DFT results

Li5Ta4O8 (No. 216) was studied in SevenNet-l3i5 (machine-learned potential), where its elastic tensor component C11 equals -69.53 GPa, its elastic tensor component C12 equals 328.6 GPa and its elastic tensor component C44 equals -3.17 GPa.

Within DFT-PBEsol, caesium hexafluorobismuthate (No. 148) is found to have a volume per atom of 19.2 A^3/atom. Experimentally, CsBiF6 (R-3) has a volume of 18.78 Å³/atom (diffraction).